DFT results

| crystal | space group | case | theory | remark | result | expt. |
|---|---|---|---|---|---|---|
| BaLa2SnO6 | P21/c | (001) surface, 13.1 Å film | PBEsol | - | surface formation energy 1.17 J/m^2 | - |
| LaIr2SnSb (100) | P4/nmm | film thickness 8.8 Å | PBEsol | - | computed bandgap energy 0.00 eV | - |
| LaRhSn2 (100) | Cmcm | film thickness 6.8 Å | HSE06 | - | workfunction 3.66 eV | - |
| CoGeTe | Pbca | neutral antisite tellurium on the germanium sublattice, relative to the pure elements, supercell of 24 atoms | r2SCAN+rVV10 | - | formation energy 0.95 eV | - |
| Ba5Hf4S13 | I4/mmm | Pb substituting for Ba (site 2 of 3), 1 in 10 | optB88-vdW | doubtful: it includes the strain energy of another functional's geometry | substitution energy E_sub 4.52 eV | - |
| MnRh6In5 | Cmmm | - | PBEsol | - | net magnetic moment μ 0.38 μB per atom | - |
| Ba2MgBi2 | Cmc21 | tin replacing bismuth (8-fold site), substituted fraction x = 1/12 | r2SCAN | - | cell parameter a 4.982 angstrom; b lattice parameter 18.79 angstrom; lattice parameter c 8.675 angstrom; ⟨d⟩ from the doped site to its 8 NNs 3.464 angstrom; ΔV/V (per-atom volumes) -0.005 % | - |
| WAl5 | P6322 | magnesium replacing tungsten, substituted fraction x = 1/8 | HSE12s | - | D(E) averaged from about 0.4 eV below to about 0.4 eV above E_F 0.221 states/eV per atom | - |
| LiNbTe2 | P63/mmc | titanium replacing niobium, substituted fraction x = 1/8 | PBEsol | - | substitution energy E_sub -0.47 eV | - |
| LaZrPd6 | P4/mmm | neutral missing palladium atom (next to 8 Pd and 4 Zr), relative to the pure elements, supercell of 32 atoms | PET-OMAD-S (machine-learned potential) | - | formation energy 2.31 eV | - |
| BiScTe3 | R3m | 2D slab, 1L | r2SCAN+D3(BJ) | - | computed bandgap energy 0.74 eV | - |
| YNi3AuB | P-31m | carbon replacing boron, substituted fraction x = 1/6 | SCAN+rVV10 | - | D(E) averaged from about 0.4 eV below to about 0.4 eV above E_F 0.441 states/eV per atom | - |
| LiCrSe2 (10-10) | P-3m1 | film thickness 9.5 Å | HSE06 | - | E_vac − E_CBM 5.04 eV | - |
| tetragonal silver tantalate | - | - | HSE06 | - | V/N 12.2 Å³ per atom | AgTaO3 (R3c): volume 12.10 Å³/atom (diffraction) |
| ferric arsenate | C2 | tin replacing iron, substituted fraction x = 1/4 | HSE06 | - | computed widest gap in the density of states around E_F 1.941 eV; computed HOMO-LUMO gap 0.241 eV; total spin moment per cell 6 μB; maximum atom-resolved spin moment 4.177 μB | - |
| Cs2LiBi | Cmcm | neutral Li interstitial, 32-atom cell | r2SCAN | - | largest displacement magnitude among host-lattice atoms 0.706 angstrom | - |
| terbium diboride | P6/mmm | - | PBEsol | - | formation energy -0.66 eV per atom | - |
| In2AlP3 | Pm | neutral missing phosphorus atom (site 6 of 6), relative to the pure elements, supercell of 24 atoms | LDA | doubtful: it includes the strain energy of another functional's geometry | formation energy 3.20 eV | - |
| ordered TiTa0.5Nb0.5C2 | Pmmm | neutral missing carbon atom (next to 2 Nb, 2 Ta and 2 Ti), relative to the pure elements, supercell of 32 atoms | r2SCAN | - | formation energy 0.91 eV | - |
| Sr2RhGa (11-20) | R3m | film thickness 6.4 Å | r2SCAN+D3(BJ) | - | D(E) averaged from about 0.2 eV below to about 0.2 eV above E_F 0.777 states/eV per atom | - |
| scheelite-type lutetium orthovanadate | - | - | PBEsol | - | V/N 11.2 Å³ per atom | LuVO4 (I41/amd): volume 12.80 Å³/atom (298 K, diffraction) |
| RhPtPdSn | Pmmm | - | HISS | - | D(E) averaged from about 0.4 eV below to about 0.4 eV above E_F 0.584 states/eV per atom | - |
| 1T-vanadium disulfide | - | tin replacing sulfur, substituted fraction x = 1/18 | r2SCAN | - | D(E) averaged from about 0.4 eV below to about 0.4 eV above E_F 0.419 states/eV per atom; near-E_F spin polarization 81.43 %; total spin moment per cell 12.98 μB; maximum atom-resolved spin moment 1.439 μB | - |
| Ti2SiN | P63/mmc | neutral antisite nitrogen on the silicon sublattice, periodic cell with 32 atoms | r2SCAN | - | average displacement of first-nearest-neighbor atoms away from the defect site -0.012 angstrom; largest displacement magnitude among host-lattice atoms 0.113 angstrom | - |
| HfNb2P (010) | Cmcm | film thickness 9.8 Å | r2SCAN | - | computed bandgap energy 0.00 eV | - |
| Nb5Si4 | P63/mcm | lead replacing silicon (8-fold site), substituted fraction x = 1/16 | HSE06 | - | substitution energy E_sub 4.39 eV | - |
| Ca4Cu | P-1 | silver replacing copper, substituted fraction x = 1/6 | LDA | doubtful: it includes the strain energy of another functional's geometry | substitution energy E_sub -0.48 eV | - |
| PtPd2Al | I4/mcm | - | HSE06 | - | D(E) averaged from about 0.4 eV below to about 0.4 eV above E_F 0.416 states/eV per atom | - |
| AgBi2O3F (010) | P21/m | film thickness 3.5 Å | HSE06 | - | average nearest-neighbor distance 2.069 angstrom; slab thickness between the outermost nuclei 1.916 angstrom; closest atom–atom distance 2.040 angstrom | - |
| BaAuSbTe3 | P21/m | bismuth replacing tellurium (next to 1 Au and 2 Sb), substituted fraction x = 1/12 | r2SCAN | - | cell parameter a 9.314 angstrom; b lattice parameter 4.482 angstrom | - |
| Hf2TaS4Se2 | P-1 | antimony replacing selenium, substituted fraction x = 1/8 | PET-MAD-S 1.6 (machine-learned potential) | doubtful: it includes the strain energy of another functional's geometry | substitution energy E_sub 2.52 eV | - |
| CuSbS3 | C2/m | - | PBE0-1/3 | - | computed bandgap energy 2.71 eV | - |